First-principles data

Crystal	Space group	System	experiment	Method	Remark	Result
CaLaPd₅P₂	P4/mmm	zirconium incorporated on the lanthanum sublattice, 1 in every 4 substituted	-	hybrid DFT (HSE06)	-	electronic DOS in a window of about ±0.4 eV centered on the Fermi energy 0.195 states/eV per atom
keithconnite (Pd₂₀Te₇)	-	iodine incorporated on the tellurium sublattice (12-fold site), 1 in every 14 substituted	-	DFT (r2SCAN)	-	electronic DOS in a window of about ±0.4 eV centered on the Fermi energy 0.443 states/eV per atom
Y₆RhIn₂	P6̄2m	neutral interstitial xenon, 27 atoms per supercell	-	v2-sregTM	-	electronic DOS in a window of about ±0.4 eV centered on the Fermi energy 1.063 states/eV per atom
Ge3ZnO4	Pm	-	-	DFT-LDA	-	calculated energy band gap 0.37 eV
CrFe₂Pd₈	C2/m	-	-	DFT (r2SCAN)	not the ground state	E_form -0.13 eV atom⁻¹
YbIr	-	(110)-oriented film, t ≈ 12 Å, outermost Ir atoms replaced with Co	-	MS-B86bl	doubtful	work function φ 2.45 eV
SrIrCuZn	R3m	-	-	DFT (PBEsol)	-	Debye temperature from elastic constants 233.0 K
(110) Mg₃BN₃ surface	P4/mmm	film 8.7 angstroms in thickness	-	DFT (PBEsol)	-	surface energy σ 0.80 J/m^2
Mg2Ni3B	R-3m	Pt substituting for Ni, 1 in 12	-	DFT (r2SCAN)	-	electronic DOS in a window of about ±0.4 eV centered on the Fermi energy 0.429 states/eV per atom
(110) PdCuZnAl surface	P4mm	film 8.6 angstroms in thickness	-	DFT (r2SCAN)	-	work function φ 4.80 eV
LaYCu2O4	P-3m1	(11-20) surface, 9.2 Å film	-	hybrid DFT (HSE06)	-	ionization potential 4.62 eV
Ir₄Co	C2/m	neutral iridium vacancy, 30 atoms per supercell	-	DFT (r2SCAN)	-	mean radial displacement of the defect's first coordination shell (positive outward) -0.028 Å; displacement d_max of the most displaced host atom 0.080 Å
irarsite (IrAsS)	P2₁3	-	-	PET-OMat-S (machine-learned potential)	-	volume per atom 16.7 A^3/atom
Ag₈CuSn₂	C2/m	-	-	DFT (PBEsol)	-	E_form 0.00 eV atom⁻¹
(100) LaSnSe surface	P4/nmm	film 16.7 angstroms in thickness	-	hybrid DFT (HSE06)	-	work function φ 3.62 eV
Pb₄CdS₅	I4	-	-	PET-OMat-S (machine-learned potential)	without LO-TO splitting	highest phonon wavenumber at q = 0 (without LO–TO splitting) 216 cm⁻¹
Cr₈Ru₅	R3̄m	-	-	DFT (PBEsol)	-	volume per atom 12.2 A^3/atom
HfIr₃Ge₄	Pm	-	-	DFT (PBEsol)	-	electronic DOS in a window of about ±0.4 eV centered on the Fermi energy 0.448 states/eV per atom
(010) SnGeTe₂ surface	Cm	film 4.3 angstroms in thickness	-	HISS	doubtful: it includes the strain energy of another functional's geometry	surface energy σ 0.15 J/m^2
Ba9In4	I4/m	(101) surface, 16.2 Å film	-	DFT-LDA	-	electronic DOS in a window of about ±0.2 eV centered on the Fermi energy 1.069 states/eV per atom
Cu3Au-type PdCu₃	-	-	-	HISS	-	electronic DOS in a window of about ±0.2 eV centered on the Fermi energy 0.239 states/eV per atom; avg. Fermi velocity v_F 10.68 10⁵ m/s
CrI₃	P3̄1m	neutral iodine vacancy, 24 atoms per supercell	undoped CrI3 (C2/m): optical gap = 1.14 eV (single crystal, 300 K, transmittance and reflectance)	r²SCAN0	doubtful	calculated largest gap near E_F 1.234 eV; calculated electronic gap between occupied and empty levels 1.234 eV
Ta₄MoSSe₉	Cm	arsenic incorporated on the selenium sublattice (site 9 of 9), 1 in every 27 substituted	-	HSE06+D3(BJ)	-	substitution energy E_sub 1.62 eV
(101̄0) KCrS₂ surface	P3̄m1	film 12.4 angstroms in thickness	-	DFT (PBEsol)	-	surface energy σ 0.48 J/m^2
Ca3MgC6	Pm	-	-	DFT (PBEsol)	-	mean electronic dielectric constant ε_∞ 6.340; direction-averaged n(0) 2.518
ZrTeHI	R3m	atomically thin sheet, 1L	-	HSE06+D3(BJ)	-	electron effective mass 1.34 m0
Ca₂PtO₄	Pbam	nitrogen incorporated on the oxygen sublattice (next to 2 Pt), 1 in every 16 substituted	-	DFT-LDA	doubtful: it includes the strain energy of another functional's geometry	substitution energy E_sub 3.38 eV
Sc₄SbTe₃	Pmm2	-	-	PET-OMat-S (machine-learned potential)	-	volume per atom 26.1 A^3/atom
PtOF₂	-	selenium incorporated on the fluorine sublattice (2-fold site) in a sheet, 1 in every 16 substituted	-	DFT-LDA	doubtful: it includes the strain energy of another functional's geometry	substitution energy E_sub 2.19 eV
(001) wolframite-type GaTaO₄ surface	P2/c	film 7.4 angstroms in thickness	-	DFT-LDA	-	ionization potential 6.91 eV
(110) Heusler TiRu₂Si surface	-	film 14.7 angstroms in thickness	-	hybrid DFT (HSE06)	-	work function φ 4.25 eV
CaPdO₃	P6₃22	sodium incorporated on the calcium sublattice, 1 in every 6 substituted	-	TPSS	-	total spin magnetic moment of the cell 0.924 Bohr magnetons; maximum local spin moment 0.053 Bohr magnetons